Simulation summary

rock-salt CaSe (space group Fm-3m); HSE06; theoretical lowest direct bandgap 4.094 eV [experiment: smallest direct gap = 4.9 eV]
rhombohedral ordered Ga0.8Al0.2P(11-20) slab (space group R3m), 3.9 Å film; HSE03; theoretical lowest direct bandgap 2.670 eV
beta-silicon nitride(0001) slab, 7.3 Å film; HSE06; theoretical lowest direct bandgap 3.178 eV [experiment: bulk Si3N4 (cubic spinel, Fd-3m): band gap = 4.8 eV (powder, soft X-ray absorption and emission spectroscopy)]
hexagonal aluminum nitride (space group P-6m2), two-dimensional structure, 3 layers; LDA; theoretical lowest direct bandgap 3.136 eV [experiment: AlN (F-43m): smallest direct gap = 5.93 eV (film, spectroscopic ellipsometry)]
CdI2-type platinum diselenide, two-dimensional structure, 1 layer; LDA+SOC; theoretical lowest direct bandgap 1.331 eV
BiCuSeO (space group P4/nmm); PBEsol; theoretical lowest direct bandgap 0.391 eV
O3I (space group P-1); PBE0@PBE; theoretical lowest direct bandgap 3.866 eV
orthorhombic titanium dioxide(001) slab (space group Pnma), 4.5 Å film; WC; theoretical lowest direct bandgap 2.034 eV [experiment: bulk TiO2 (anatase, I41/amd): smallest direct gap = 3.98 eV (experiment quoted from earlier work)]
orthorhombic germanium monosulfide, two-dimensional structure, 3 layers; HSE06@PBE; theoretical lowest direct bandgap 2.164 eV [experiment: bulk GeS (Pnma): smallest direct gap = 1.59 eV (single crystal, 295 K, photoreflectance)]
orthorhombic hafnium oxide(001) slab (space group Pbca), 10.1 Å film; PBE0@PBE; theoretical lowest direct bandgap 6.247 eV [experiment: bulk HfO2 (phase not stated): smallest direct gap = 5.9 eV]
beta-gallium selenide (space group P63/mmc), two-dimensional structure, 3 layers; LDA; theoretical lowest direct bandgap 1.125 eV [experiment: bulk GaSe (P63/mmc): smallest direct gap = 1.97 eV (powder, diffuse reflectance)]
wurtzite ZnTe (space group P63mc), (11-20) surface, 10.7 Å film; HSE06@PBE; theoretical lowest direct bandgap 2.817 eV [experiment: ZnTe (P63mc): optical gap = 3.13 eV (nanostructure, 1.5 nm, (11-20) face, UV-Vis absorption)]